Task: estimate the DFT (PBEsol) result for PdFe<sub>2</sub> (Fmmm).
Answer: density of states within about 0.2 eV of the Fermi level 0.864 states/eV per atom, mean Fermi velocity 3.368 10⁵ m/s, spin polarisation near the Fermi level -60.72 % and largest spin moment on one atom 2.856 μB

Q: What does vdW-DF-cx give for MnP-type platinum monogermanide (Pnma)?
A: The formation energy is -0.42 eV/atom.
When it is measured, the formation enthalpy is -90.79 kJ/mol, or -0.4705 eV/atom (direct synthesis calorimetry).

Q: What does PW91 give for a freestanding sheet of TiSSe (keeping the ZrSSe lattice)?
A: The calculated smallest direct gap is 0.258 eV.

Task: estimate the DFT (PBEsol) result for GaInO<sub>3</sub> (R3m).
Answer: mean electron effective mass 0.12 m_e

Task: estimate the DFT (PBE) result for HfTiGe2O8 (Pm) (+1.6% uniaxial strain along [010]) (remark: doubtful).
Answer: mean electron effective mass 5.17 m_e

Q: What does MACE-MPA-0 (machine-learned potential) give for PdNiAgIn2 (P3m1) (+1.5% biaxial strain in the (0001) plane)?
A: The volume is 19.2 Å³/atom.

Q: What does DFT (PBEsol) give for HfZrSn<sub>2</sub>S<sub>8</sub> (C2/m) (uniaxially strained by -0.5% along [010]) (remark: doubtful: the gap is so narrow that the bands may be inverted)?
A: The mean electron effective mass is 0.18 m_e.

Task: estimate the GW (G0W0@PBE) result for ScGe<sub>2</sub>SbTe<sub>5</sub> (P3m1) (+2.4% biaxial strain parallel to (0001), zero out-of-plane strain).
Answer: calculated band gap 0.62 eV

Q: What does DFT (PBEsol) give for V<sub>2</sub>Co<sub>3</sub>Cu<sub>3</sub> (C2/m) (uniaxially strained by -1.5% along [001])?
A: The density of states within about 0.2 eV of the Fermi level is 0.635 states/eV per atom and the energy relative to the unstrained cell is 1.374 meV/atom.

Q: What does r2SCAN meta-GGA give for GeSnO2 (P4mm)?
A: The elastic constant C33 is 33.45 GPa and the elastic constant C44 is 22.84 GPa.

Q: What does DFT (PBEsol) give for SnZnO<sub>2</sub> (P4mm) (remark: doubtful: it includes the strain energy of another functional's geometry)?
A: The formation energy is -1.19 eV/atom.

Q: What does DFT (PBEsol) give for L12 Ni<sub>3</sub>Ge (at 8 gigapascals)?
A: The lattice constant a is 3.486 Å, the density is 9.748 g/cm³, the mean distance to the nearest neighbour is 2.465 Å, the shortest distance from Ni to its first shell of neighbours is 2.465 Å, the longest distance from Ni to its first shell of neighbours is 2.465 Å and the change in volume is -3.339 %.
Measurements on Ni3Ge (Pm-3m) at ambient pressure find a = 3.574 Å (polycrystal, powder X-ray diffraction).

Q: What does DFT (PBEsol) give for C<sub>3</sub>Si (P3m1) (strained +3.6% in shear between [0001] and [1-100])?
A: The energy relative to the unstrained cell is 6.601 meV/atom and the shear stress is 7.296 GPa.

Task: estimate the r2SCAN meta-GGA result for BaAlBO3F2 (P-62c) (+1.5% uniaxial strain along [0001]) (remark: doubtful).
Answer: hole mass (harmonic mean over directions) 4.587 m_e

Q: What does DFT-LDA give for bismuth monophosphide (BiP) (R3m)?
A: The lowest optical phonon at the zone centre (negative if imaginary) is 118.8 cm⁻¹.

Q: What does MACE-MPA-0 (machine-learned potential) give for Hf<sub>2</sub>W<sub>3</sub>N<sub>5</sub> (I4/mmm)?
A: The formation energy is -0.73 eV/atom.